Computed values

Crystal, Space group, System, Theory, Volume [Å³/atom], lab value
MgCu2In2S5, Cm, (010) plane strained biaxially by +3%, DFT (PBEsol), 21.9, -
ZrTiTe4, C2/m, +2.4% uniaxial strain along [100], r²SCAN+D3(BJ), 29.4, -
TaSe2, P63/mmc, -, rev-vdW-DF2, 24.3, volume 21.58 Å³/atom (diffraction)
CoNi3Cu2Sn2, Fmmm, at 3 GPa, r2SCAN meta-GGA, 12.7, -
CsK2ScP2O8, P-3m1, -, r2SCAN meta-GGA, 14.8, "volume 14.72 Å³/atom (293 K, diffraction)"
ordered Ge0.125Si0.875, Cm, -, GFN1-xTB (tight binding), 22.3, -
Ga3AlBAs5, Imm2, -, DFT (PBEsol), 20.8, -
Mg3PCl3, Pm-3m, -, DFT (PBEsol), 20.0, -
Mg6LaSc, P4/mmm, -, PET-OMat-S (machine-learned potential), 24.6, -
HBr phase III, Cmc21, -, rVV10, 21.4, volume 23.36 Å³/atom (diffraction)
Ti3Ga, Pmmn, -, SCAN+rVV10, 16.1, Ti3Ga (P63/mmc): volume 16.54 Å³/atom (diffraction)
K2TaRuO6, Fm-3m, -, r2SCAN meta-GGA, 12.2, -
BaPdAgGa, R3m, -, WC, 24.5, -
Pb3HgSnS5, R3m, -, r²SCAN-L, 25.2, -
Mg2CdZnTe4, I-42m, -, DFT (PBEsol), 32.1, -
YScN2, Pmmn, (001) plane strained biaxially by +1.5%, DFT (PBEsol), 13.0, -